formula & symmetry & case & method & remark & result & measured \\
\hline
VZn$_5$Ag$_2$ & No. 139 & in the VAu$_5$Ag$_2$ lattice & HSEsol & - & theoretical energy band gap 0.00 eV & - \\
InBiS$_2$ & No. 166 & (0001) plane strained biaxially by +2.4%, remaining dimensions unchanged & GGA-PBEsol & - & average DOS within approximately ±0.2 eV of the Fermi level 0.150 states/eV per atom; average Fermi velocity 10.71 10⁵ m/s; E$_{strained}$ − E$_{unstrained}$ 10.02 meV atom⁻¹; mean in-plane stress (negative in compression) 2.751 GPa & - \\
GdCoAl$_5$ & No. 123 & - & PET-OMat-S (machine-learned potential) & - & shear modulus (VRH average) 75.50 GPa; Young's modulus (Voigt–Reuss–Hill average) 177.6 GPa; elastic constant C$_{11}$ 192.7 GPa; elastic constant C$_{12}$ 29.80 GPa; elastic constant C$_{13}$ 39.47 GPa; elastic constant C$_{33}$ 224.0 GPa & - \\
Pb$_5$Se$_4$Te & No. 156 & - & r²SCAN & - & electron band mass 0.24 m_0 & - \\
Ge$_2$Sb$_2$Se$_5$ & No. 8 & +1% [100] uniaxial strain & r²SCAN & doubtful: the cells may differ in a second way, such as a distortion that only some of them made, so their differences needn't come from the stated change & E$_{strained}$ − E$_{unstrained}$ 0.474 meV atom⁻¹; stress along the uniaxial loading direction (positive for tension) -0.649 GPa & - \\
Mo$_2$Co$_3$ & No. 166 & - & GGA-PBEsol & - & magnetic moment 0.69 μB/atom & - \\
C$_2$Br$_6$Se & No. 11 & pressure: 3 GPa & evGW0@r2SCAN & - & theoretical min. direct gap 2.099 eV & - \\
Sr3NbN3 & Cmcm & - & vdW-DF2 & - & enthalpy of formation -1.12 eV per atom & - \\
As$_2$SSe$_2$ & No. 12 & pressure: 1 GPa & LDA+SOC & - & electron band mass 0.13 m_0 & - \\
Mg$_6$SiGe$_3$ & No. 38 & - & TASK & - & average DOS within approximately ±0.4 eV of the Fermi level 0.242 states/eV per atom & - \\
Tl$_2$Ni$_3$Se$_4$ & No. 69 & +1.2% shear deformation between [010] and [100] & optB88-vdW & - & E$_{strained}$ − E$_{unstrained}$ 0.172 meV atom⁻¹; σ$_{shear}$ 0.194 GPa & - \\
Ca$_2$AlCrF$_{10}$ & No. 2 & - & GGA-PBEsol & - & magnetic moment 0.21 μB/atom & - \\
Ni$_2$Pd$_2$Cu & No. 63 & - & HSE & doubtful: the cell isn't fully relaxed & theoretical energy band gap 0.00 eV & - \\
Sc$_3$InO & No. 221 & - & LDA (VWN) & - & average DOS within approximately ±0.2 eV of the Fermi level 0.669 states/eV per atom & - \\
Mo$_3$WTe$_8$ & No. 44 & +1.5% biaxial strain parallel to (010) & r2SCAN+rVV10 & - & volume per atom 26.4 Å3/atom & - \\
TiIr$_4$Ge$_3$ & No. 139 & - & r²SCAN & - & enthalpy of formation -0.19 eV per atom & - \\
3C-carborundum & No. 216 & - & HSE & doubtful: it includes the strain energy of another functional's geometry & total-energy difference E − E_P63mc -0.28 meV atom⁻¹ & - \\
vanadium aluminium carbide (V$_2$AlC) & No. 166 & - & r²SCAN & - & enthalpy of formation -0.52 eV per atom & V2AlC (P63/mmc): formation enthalpy -188.3 kJ/mol (298 K, from measured equilibrium temperature) \\
Sc$_4$Co$_2$Sn$_5$ & No. 12 & - & HSE & doubtful: it includes the strain energy of another functional's geometry & enthalpy of formation -0.43 eV per atom & - \\
Be$_2$Zn$_2$STe$_3$ & No. 160 & +1.12% shear deformation between [11$\bar{2}$0] and [0001] & revM11 & - & theoretical energy band gap 6.83 eV & - \\
Ti$_3$CoNi$_2$Si$_3$ & No. 156 & - & vdW-DF & - & average DOS within approximately ±0.2 eV of the Fermi level 0.509 states/eV per atom & - \\
Y$_6$Si$_2$PTe$_3$ & No. 12 & +2% biaxial strain parallel to (001) & r²SCAN & - & average DOS within approximately ±0.4 eV of the Fermi level 0.234 states/eV per atom; E$_{strained}$ − E$_{unstrained}$ 8.422 meV atom⁻¹; mean in-plane stress (negative in compression) 2.454 GPa & - \\
zinc diphosphide (ZnP$_2$) & No. 33 & pressure: 10 GPa & HSE & - & electron band mass 0.43 m_0 & - \\
NaYSn$_2$O$_6$ & No. 123 & in the NaLaSn$_2$O$_6$ lattice & r²SCAN & - & hole effective mass m$_h$* harmonically averaged over directions 1.690 m_0 & - \\
Pd$_3$Cu$_2$ & No. 166 & in the Ni$_3$Cu$_2$ lattice & HISS & - & average DOS within approximately ±0.2 eV of the Fermi level 0.498 states/eV per atom & - \\
tetragonal caesium lead iodide & - & - & GGA-PBEsol & - & volume per atom 47.2 Å3/atom & CsPbI3 (Pnma): volume 47.46 Å³/atom (295 K, diffraction) \\
Cu$_5$Cd$_2$Al & No. 139 & - & r²SCAN & - & enthalpy of formation -0.05 eV per atom & - \\
UV$_2$ & No. 227 & - & r²SCAN & without LO-TO splitting & highest-frequency Γ mode without LO–TO splitting 331 cm⁻¹ & - \\
Ta$_5$C$_3$As$_2$ & No. 166 & - & PET-OMat-S (machine-learned potential) & - & bulk modulus B$_0$ 228 GPa & - \\
C20H14N2S6 & P21/c & at 1.5 GPa & HSE06+D3(BJ) & - & theoretical min. direct gap 1.473 eV & - \\
C$_3$H$_5$N$_5$ & No. 14 & pressure: 1 GPa & HSE06+D3(BJ) & - & frequency of the lowest Γ-point optical mode (negative values denote imaginary frequencies) 33.97 cm⁻¹ & - \\
WCo$_2$Zn & No. 123 & - & HSE12 & - & elastic constant C$_{13}$ 166.2 GPa; elastic constant C$_{33}$ 312.3 GPa; elastic constant C$_{44}$ 159.6 GPa; Poisson's ratio (Hill) 0.269; longitudinal acoustic velocity (polycrystalline average) 5.635 km s⁻¹; polycrystalline shear wave velocity 3.170 km s⁻¹ & - \\